| Crystal | Symmetry | System | observed | Method | Volume [Å³/atom] |
|---|---|---|---|---|---|
| Mn-Co-Zn compound MnCo2Zn4 | R-3m, no. 166 | - | - | GAM | 14 |
| Ba2Sr2Ti2Se5S3 | P1 | - | - | DFT-HSE06 | 30 |
| CuCd2GaSe4 (copper cadmium gallium selenide) | I-4, no. 82 | - | - | OFR2 | 25 |
| MgCaTe2 (magnesium calcium telluride) | P4/mmm, no. 123 | - | - | vdW-DF3-opt1 | 29 |
| B3N2P | I-4m2, no. 119 | +4.5% uniaxial strain along [100] | - | DFT-PBEsol | 8 |
| cesium hexabromotungstate(V) | R-3m, no. 166 | +1.5% biaxial strain in the (0001) plane | - | SevenNet-l3i5 (machine-learned potential) | 39 |
| Nb-Ru-Ni-Sn compound Nb2RuNiSn2 | I-42d, no. 122 | - | - | DFT-r2SCAN | 19 |
| Ag2HgSnS2Se2 | C2, no. 5 | - | - | DFT-r2SCAN | 26 |
| LaCu2Ga3 | P6/mmm | +1.6% biaxial strain in the (10-10) plane | - | optB88-vdW | 18 |
| Ga4SnSb2Te | I-42m, no. 121 | - | - | Hartree-Fock | 31 |
| zinc-blende SiGe | - | +1.2% biaxial strain in the (111) plane | - | GFN1-xTB (tight binding) | 24 |
| Pt5RuGe2Si | Amm2 | - | - | DFT-PBEsol | 15 |
| Mg2SnGeAs4 | I-4 | - | - | DFT-PBEsol | 26 |
| RbKCd2Cl4Br2 | I4/mmm | - | - | AM05 | 30 |
| niobium monoxide | Pm-3m, no. 221 | +3% biaxial strain in the (110) plane | unstrained NbO (Pm-3m): volume 12.44 Å³/atom (diffraction) | r2SCAN+D3(BJ) | 13 |
| In4GeBi2S | I-42m, no. 121 | - | - | DFT-PBEsol | 32 |